DFT results

With DFT (PBE), we obtain for the (101̄0) surface of ordered PbS₀.₇₅Se₀.₂₅ (R3̄m) (4.9 Å slab) a calculated band gap of 1.41 eV.
Measurements on bulk SiO2 (P42/mnm) find an optical gap of 8.75 eV (single crystal, 290 K, optical absorption threshold). With DFT (r2SCAN), we obtain for the (110) surface of rutile-type SiO₂ (11.9 Å slab) a calculated band gap of 4.87 eV.
Calculations on CaCdF₄ (C2/m) with HSE06@PBE yield a calculated band gap of 6.45 eV.
Measurements on GaN (F-43m) find a band gap of 3.23 eV (zincblende, 298 K). With GLLB-SC, we obtain for zinc-blende GaN (F-43m) a calculated band gap of 3.01 eV.
In the lab, SnSSe (alloy, P-3m1) shows a band gap of 1.59 eV (nanostructure, diffuse reflectance). With PBE+D3, we obtain for 1T-SnSSe a calculated band gap of 0.74 eV.
With DFT (PBE), we obtain for KRb₃F₂Cl₂ (Pm) a calculated band gap of 4.66 eV.
With DFT (PBEsol), we obtain for In₂GaAl₂P₅ (R3m) a calculated band gap of 1.06 eV.
In the lab, SnSe (alpha phase, Pnma) shows a band gap of 1.4 eV (few layers, film, 6 layers, 4.2 K, scanning tunneling spectroscopy). With HSE06@PBE, we obtain for a 2D sheet of alpha-SnSe (layer count 3) a calculated band gap of 1.20 eV.
Calculations on the (100) surface of Ge₂Si₅C (I4̄) (13.2 Å slab) with HSE06@PBE yield a calculated band gap of 0.87 eV.
With revPBE, we obtain for the (112̄0) surface of Hg₂PBr (R3m) (6.4 Å slab) a calculated band gap of 2.23 eV.
With DFT (PBE), we obtain for TiTaRu₂ (P4/mmm) a calculated band gap of 0.00 eV.
With HSE03, we obtain for the (010) surface of HfPdSi (Pnma) (5.8 Å slab) a calculated band gap of 0.00 eV.
With hybrid DFT (HSE06), we obtain for CdHgZnSe₃ (P3m1) a calculated band gap of 0.79 eV.
With PBE+D3(BJ), we obtain for a 2D sheet of AuBiAsCl (R3m) (1L) a calculated band gap of 0.00 eV.
With HSE06@PBE, we obtain for a sheet of BiSb3Se2Te4 (Cm) (2 layers) a calculated band gap of 0.64 eV.
With DFT (PBE), we obtain for a (112̄0) surface slab of CaPbTe₂ (around 9 Å thick, {110} surface in the parent cubic setting) a calculated band gap of 1.44 eV.
Calculations on a (110) surface slab of LiI (approx. thickness 11 Å, Br instead of the outermost I) with HSE06@PBE yield a calculated band gap of 4.11 eV.
Calculations on the (010) surface of CaCdS2O8 (Amm2) (10.4 Å film) with HSE06@PBE yield a calculated band gap of 5.57 eV.
Calculations on In₂AlP₂As (Cm) with PBE0@PBE yield a calculated band gap of 2.31 eV.
In experiments on bulk AgO4I (I41/a), the band gap is 1.69 eV (direct). With HSE06@PBE, we obtain for the (110) surface of AgO₄I (I4̄2m) (3.7 Å slab) a calculated band gap of 2.91 eV.
With DFT (PBEsol), we obtain for WReB (Fmmm) a calculated band gap of 0.00 eV.
Experiment gives bulk Si (4-layer polytype, P63/mmc) a band gap of 1.2 eV (optical transmission). Calculations on the (0001) surface of lonsdaleite Si (film thickness: 6.4 Å, termination: H) with HSE06@PBE yield a calculated band gap of 1.85 eV.
Calculations on Mg4Al3In (R-3m) with DFT-LDA yield a calculated band gap of 0.00 eV.
Calculations on the (112̄0) surface of ordered Ga₀.₅Al₀.₅N (P3m1) (9.5 Å slab) with HSE06@PBE yield a calculated band gap of 3.47 eV.